Calculated properties

Calculations on MgTi8O16 in P1 with r²SCAN+U shifted to the HSE06 gap yield a refractive index at 589 nm for light polarized at 40° to a of 1.69, a n(589 nm) at 15° from c of 2.17 and a refractive index at 589 nm in a direction 39° from the b axis of 2.17.

With r²SCAN+rVV10, we obtain for C₁₈H₁₅BrO₃ in P2₁, No. 4 a volume per atom of 10.1 Å3/atom.

Calculations on C13H11CuN3O2S in P-1 with r²SCAN+rVV10 yield a saturation magnetization of 0.038 T.

With r2SCAN, we obtain for VTiB₃ in Cmcm, No. 63 a magnitude of the V quadrupole coupling constant of 3.04 MHz and a highest nuclear quadrupole resonance frequency of vanadium of 0.582 MHz.

With r²SCAN+U, we obtain for Suzuki phase MnNa₆Cl₈ a valence-band separation Ev1 − Ev2 within the VBM spin channel of 0.03 eV.

With r2SCAN, we obtain for Pr2Zn17 in R-3m a colour parameter L* of 82, an a* of 1, a CIE 1976 b* coordinate of -6 and a CIE 1976 a,b chroma of 6.

With r2SCAN, we obtain for Pu3O5N in C2/c a NN Pu–N separation of 2.22 Å and a NN Pu–O separation of 2.29 Å.

Calculations on La₆Si₂N in P2₁/c, No. 14 with r2SCAN yield a NN La–N separation of 2.56 Å and a NN La–Si separation of 3.08 Å.

Calculations on C11H22N2S4 in P21 with r²SCAN+rVV10 shifted to the HSE06 gap yield a direct absorption onset at α = 1 μm⁻¹ of 4.16 eV, a calculated absorption threshold measured from the band-gap energy of 0.09 eV, a direct absorption onset at α = 10 μm⁻¹ of 4.61 eV, an α at 589 nm (direct transitions only) of 0.00 per μm and a limiting efficiency of a 0.5-micrometre-thick solar cell based on the direct absorption spectrum of 0.0 %.

With r2SCAN, we obtain for Rb2KRhH6 in Fm-3m a shear modulus μ of 17.1 GPa, a Young's modulus (Y) of 42.2 GPa, a lateral contraction ratio ν of 0.23, a ρ_calc of 3.39 g cm⁻³, a B of 26.4 GPa and a universal elastic anisotropy index of 0.00.

Calculations on TlAtCl4 in Fddd with r²SCAN+rVV10 shifted to the HSE06 gap yield a static refractive index n(0) of 2.08, an electronic dielectric constant of 4.34, a n(589 nm) of 2.19, a long-wavelength Δn of 0.476, a birefringence value (Δn) at λ = 589 nm of 0.567 and an Abbe coefficient of 13.

Calculations on Pa₃ScNa₄Te₈ in R3̄m, No. 166 with r²SCAN+rVV10 yield a max. atomic-sphere spin moment ms of 1.43 Bohr magnetons.

With r²SCAN+rVV10, we obtain for La₄GeS₃ in I4/mmm, No. 139 a NN La–Ge separation of 2.98 Å and a NN La–S separation of 2.98 Å.

Calculations on Bi₅Ba₈S in I4̄, No. 82 with r²SCAN+rVV10 (remark: metallic, and in good metals electrons carry most of the heat) yield a B/G of 1.95, a longitudinal sound velocity vL of 2.69 km s⁻¹, a shear sound velocity of 1.48 km s⁻¹, a vm of 1.65 km s⁻¹, a ΘD of 143 K and a κ_min of 0.27 W m⁻¹ K⁻¹.

With HSE06, we obtain for Ca₅Sb₂ in C2/c, No. 15 a calculated band-gap energy of 0.00 eV.

With r2SCAN, we obtain for the 119Sn Mössbauer parameters of Sn₅In₆Mg in Cmmm, No. 65 an average Mössbauer isomer shift (IS) referenced to CaSnO₃ or SnO₂ of 2.86 mm/s.

Calculations on Ir₂TiScCa in I4̄m2, No. 119 with r2SCAN yield a ⟨ε2^inter⟩ (800–2500 nm) of 23.

Calculations on In₃CuSc₃Si₂ in P6̄2m, No. 189 with r2SCAN yield a reflectance at 450 nm of 51 %, a reflectance at 550 nm of 51 %, a reflectance at 633 nm of 55 % and a reflectance at 650 nm of 55 %.

Calculations on C₅H₆ClN₃O₃ in P2₁/c, No. 14 with r²SCAN+rVV10 yield a volume per atom of 9.9 Å3/atom. When it is measured, the volume is 10.85 Å³/atom (299 K, diffraction).

With r²SCAN shifted to the HSE06 gap, we obtain for Mg₂BaN₂ in P3̄m1, No. 164 a calculated absorption threshold measured from the band-gap energy of 0.36 eV, a direct absorption onset at α = 10 μm⁻¹ of 2.52 eV, an α at 589 nm (direct transitions only) of 0.00 per μm and a limiting efficiency of a 0.5-micrometre-thick solar cell based on the direct absorption spectrum of 13.3 %.

With HSE06, we obtain for AlGeSe3 in P-31m a calculated Eg^dir of 2.52 eV and a calculated electronic band gap Eg with SOC included of 2.08 eV.

Calculations on CdYCsF₆ in Imma, No. 74 with r2SCAN yield a volume per atom of 21.2 Å3/atom.

With r²SCAN+rVV10, we obtain for InBiS in Pnma, No. 62 an indium 5p occupation number per atom of 1.5, a sulfur 3p occupation number per atom of 4.7 and a VBM-referenced center of mass of the occupied S 3p partial DOS of -3.22 eV.

With r²SCAN shifted to the HSE06 gap, we obtain for TlIO₄ in I4₁/a, No. 88 a direct absorption onset at α = 1 μm⁻¹ of 3.34 eV, a calculated absorption threshold measured from the band-gap energy of 0.16 eV, a direct absorption onset at α = 10 μm⁻¹ of 3.47 eV, an α at 589 nm (direct transitions only) of 0.00 per μm and a limiting efficiency of a 0.5-micrometre-thick solar cell based on the direct absorption spectrum of 1.9 %.

With r2SCAN, we obtain for La2Rh2Zn in C2/c a single-crystal elastic constant C44 of 23.2 GPa, a single-crystal elastic constant C55 of 29.1 GPa, a single-crystal elastic constant C66 of 27.6 GPa, a single-crystal elastic constant C15 of -7.8 GPa, a single-crystal elastic constant C25 of 18.9 GPa and a single-crystal elastic constant C35 of 5.6 GPa.

With r2SCAN, we obtain for Zn₂Ag₃Cu₃ in Pm, No. 6 a formation energy per atom of 0.03 eV per atom.

Calculations on Al₂GaSc₈ in Immm, No. 71 with r2SCAN yield a NN Sc–Al separation of 2.90 Å, a NN Sc–Ga separation of 2.98 Å and a minimum Sc–Sc interatomic distance of 2.99 Å.

Calculations on NiHfSi in Pnma, No. 62 with r2SCAN yield a volume per atom of 14.4 Å3/atom.

Calculations on C₁₃H₁₄BrNO in P1̄, No. 2 with r²SCAN+rVV10 yield a volume per atom of 9.5 Å3/atom.

With r2SCAN, we obtain for Y2PtAl8 in P4/mmm a worst-axis resistivity scaling figure of merit ρ0 × λ of 36.4 ×10⁻¹⁶ Ω m².

Calculations on OsInO₄ in P2₁/c, No. 14 with r²SCAN shifted to the HSE06 gap yield a static refractive index n(0) of 2.71, an electronic dielectric constant of 7.34, a n(589 nm) of 3.31, a long-wavelength Δn of 0.348, a birefringence value (Δn) at λ = 589 nm of 0.773 and a direct absorption onset at α = 1 μm⁻¹ of 1.80 eV.

With r2SCAN, we obtain for Nd(HCO₂)₃ in R3m, No. 160 an energy spacing of the two uppermost valence bands of 0.00 eV.